First-principles data

VLaI5O16 (space group P21/c, #14) by PBE+D3 => magnetic moment 0.0 μB per atom
A15 trichromium silicide by RPBE => magnetic moment 0.0 μB per atom
skutterudite Ru4PrP12 by AM05 (remark: 4f moments left out) => magnetic moment 0.0 μB per atom
C15 V2Hf by DFT-HSE06 (remark: in its own antiferromagnetic order) => magnetic moment 0.0 μB per atom
Au2V (space group Cmcm, #63) by LAK (remark: in its own antiferromagnetic order) => magnetic moment 0.0 μB per atom
A15 IrTi3 by r²SCAN+D3 => magnetic moment 0.1 μB per atom
Cu12Sb4S13 (space group I-43m) by r²SCAN0 => magnetic moment 0.1 μB per atom
cubic cobalt(II) oxide (space group Fm-3m, #225) by DFT (LDA) (remark: in its own antiferromagnetic order) => magnetic moment 0.0 μB per atom
spinel mercury chromium selenide by revPBE => magnetic moment 0.9 μB per atom [lab value: saturation moment per atom 0.806 μB (spinel)]
L12 Fe3Pt (space group Pm-3m) by vdW-DF-cx => magnetic moment 2.1 μB per atom [lab value: saturation moment per atom 2.24 μB (Cu3Au type, 0 K, ordered state)]
V2GeC (space group P63/mmc, #194) by vdW-DF2 => magnetic moment 0.0 μB per atom
Al5Co2 (space group P63/mmc, #194) by revPBE+D3 => magnetic moment 0.0 μB per atom
cubic uranium nitride by DFT-r2SCAN (remark: in its own antiferromagnetic order) => magnetic moment 0.0 μB per atom
Ni2HfGa (space group Fm-3m) by revPBE+D3 => magnetic moment 0.0 μB per atom
post-perovskite calcium iridate by rVV10 (remark: in its own antiferromagnetic order) => magnetic moment 0.0 μB per atom [lab value: saturation moment per atom 0.008 μB (polycrystal, 5 K, SQUID magnetometry)]
Mn2BaSb2 (space group I4/mmm, #139) by revPBE+D3 (remark: D3 may have made this false; in its own antiferromagnetic order) => magnetic moment 0.0 μB per atom
BaNd2CuO5 (space group P4/mbm) by r²SCAN+rVV10 (remark: 4f moments left out) => magnetic moment 0.1 μB per atom
potassium ferrite (space group Pbca, #61) by r²SCANh (remark: in its own antiferromagnetic order) => magnetic moment 0.0 μB per atom
ferrite (iron) by revPBE => magnetic moment 2.2 μB per atom [lab value: saturation moment per atom 2.2 μB (bcc)]
MnP-type iridium monosilicide by MS2 => magnetic moment 0.0 μB per atom
Co2Sc (space group Fd-3m, #227) by r²SCAN+rVV10 => magnetic moment 0.7 μB per atom
monoclinic copper(II) fluoride by revPBE (remark: in its own antiferromagnetic order) => magnetic moment 0.0 μB per atom
perovskite KNiF3 (space group Pm-3m) by PBE+U (remark: in its own antiferromagnetic order) => magnetic moment 0.0 μB per atom
Cr5B3 (space group I4/mcm) by LAK (remark: in its own antiferromagnetic order) => magnetic moment 0.0 μB per atom
cadmium chromium selenide spinel by optB86b-vdW => magnetic moment 0.9 μB per atom [lab value: saturation moment per atom 0.8571 μB (powder, SQUID magnetometry at low temperature)]
Cr2GaC (space group P63/mmc) by r²SCAN+rVV10 (remark: in its own antiferromagnetic order) => magnetic moment 0.0 μB per atom
tetravanadium heptoxide (space group P-1, #2) by SCAN => magnetic moment 0.5 μB per atom
Ba4Ru3O10 (space group Cmce) by optB88-vdW (remark: in its own antiferromagnetic order) => magnetic moment 0.0 μB per atom
Al4W (space group Cm, #8) by LAK => magnetic moment 0.0 μB per atom
Ni2MnGa (space group Fm-3m) by r²SCANh => magnetic moment 1.5 μB per atom [lab value: saturation moment per atom 1 μB (bulk samples)]
Cr5Si3 (space group I4/mcm, #140) by DFT-HSE06 (remark: in its own antiferromagnetic order) => magnetic moment 0.0 μB per atom
Ti2Na2As2O (space group I4/mmm, #139) by r²SCAN0 => magnetic moment 0.3 μB per atom